Calculated properties

hexagonal Ga2AlS4 (0001) surface in P63/mmc / r²SCAN+rVV10 / ionization potential (semilocal DFT) 7.62 eV / semi-local DFT electron affinity (EA) 5.85 eV
V2W4O17 in C2/m / r²SCAN / mass density 5.97 g cm⁻³ / E_compound − E_competing phases 21 meV atom⁻¹ / cohesive energy per atom 6.23 eV/atom
tetragonal Ti2NbO3 in P4/mmm / r²SCAN (remark: the magnetic order is undecided) / magnetic moment per atom 0.05 μB per atom
triclinic PdHf7O16 in P1 / r²SCAN / volume 11.5 A^3/atom
rhombohedral Ni2SeS in R3m / r²SCAN / shear modulus 57 GPa / elastic modulus (E) 136 GPa
monoclinic Cs2AgCuTeS in P2/m / HSE06+D3 / computed smallest direct band-gap energy E_g,dir 1.80 eV / bandgap calculated with spin–orbit coupling (SOC) 1.60 eV / mass density 5.97 g cm⁻³ / E_compound − E_competing phases 85 meV atom⁻¹
cubic KAu in P213 / r²SCAN / enthalpy of formation -0.25 eV/atom
PbO in I4/mmm / r²SCAN / enthalpy of formation -1.21 eV/atom [experimental value: PbO (β (yellow)): formation enthalpy -51.94 kcal/mol, or -1.126 eV/atom (298 K)]
tetragonal Be4As2O (103) surface in I-42d / r²SCAN+rVV10 / surface energy σ 0.72 J m⁻²
monoclinic Nb6O (100) surface in C2/m / PBEsol / surface energy σ 2.47 J m⁻²
monoclinic HfTiO4 in C2/m / r²SCAN / enthalpy of formation -3.53 eV/atom [experimental value: HfTiO4 (orthorhombic alpha-PbO2 type, disordered, Pbcn): formation enthalpy -2034 kJ/mol (powder, 298 K, oxide-melt solution calorimetry with tabulated oxide enthalpies)]
monoclinic Ni4TlPb4Bi8 (102) surface in Pm, spin-unpolarized / r²SCAN / surface energy σ 0.13 J m⁻²
trigonal Pt3AgSn4 in P-3m1 / r²SCAN / magnetic moment per atom 0.00 μB per atom
monoclinic V5As2Se2 in C2/m / r²SCAN / maximum atomic magnetic moment μ_max 1.44 Bohr magnetons / spontaneous magnetization 0.00 T / abs(P(E_F)) 0.00 %
weberite-type Sm3TaO7 in Cmcm / PBE0 (remark: 4f levels left out) / computed smallest direct band-gap energy E_g,dir 5.84 eV
Pt2Ge in P63/mmc, (11-21) surface / r²SCAN / WF 5.06 eV
hexagonal CsNbTe2 (10-10) surface in P63/mmc / r²SCAN / surface energy σ 0.22 J m⁻²
orthorhombic Ni2PtSi6 in Immm / LDA / volume 13.8 A^3/atom
orthorhombic Ba2SmGaS5 in Ima2 / HSE06 (remark: 4f levels left out) / computed E_g 2.83 eV
RaLu2Se4 in Pnma / r²SCAN / mass density 7.36 g cm⁻³ / E_compound − E_competing phases -57 meV atom⁻¹ / cohesive energy per atom 5.08 eV/atom
BiRuSe in P21/c / r²SCAN / mass density 10.15 g cm⁻³ / E_compound − E_competing phases -39 meV atom⁻¹ / cohesive energy per atom 4.00 eV/atom
rhombohedral B6Sb in R-3m / r²SCAN / mean surface energy of the equilibrium morphology 1.64 J m⁻² / Wulff area fraction of the main facet family 49 % / ECS flatness 1.07 / elongation of the Wulff polyhedron 1 / Wadell sphericity of the Wulff polyhedron 0.93 / ΔE_f (5 nm particle) 0.137 eV/atom
orthorhombic Sc2CuAs in Cmcm / r²SCAN / shear modulus 34 GPa / elastic modulus (E) 90 GPa
monoclinic GdBi23Se30S6 in Cm / HSE06 / computed E_g 0.77 eV
Ba2BiVO6 in Cmc21 / r²SCANh / computed smallest direct band-gap energy E_g,dir 3.95 eV / mass density 5.57 g cm⁻³ / E_compound − E_competing phases 46 meV atom⁻¹
orthorhombic Co5O6(OH)4 in Pnma / r²SCAN+U / enthalpy of formation -1.14 eV/atom
cubic Sr2Sb2O7 in Fd-3m / r²SCAN / volume 13.5 A^3/atom
tetragonal ZnS in P42/mnm / r²SCAN+rVV10 / magnetic moment per atom 0.00 μB per atom
cubic Hg3ZnS4 in P-43m / HSE06 / computed smallest direct band-gap energy E_g,dir 1.04 eV
MgGa2GeO6 in R3, F on O's site / a hydrogen-like model (on r²SCAN's band mass) (remark: a hydrogen-like estimate) / donor ionisation energy E_C − E_D calculated with HSE06 0.03 eV / HSE06 trap depth of the deepest defect level, relative to the nearest band edge 0.03 eV
monoclinic GeSi5 in C2 / r²SCAN+rVV10 / computed E_g 1.57 eV
monoclinic Sr2SbAs3O12 in C2/m / HSE06 / mass density 5.10 g cm⁻³ / E_compound − E_competing phases 9 meV atom⁻¹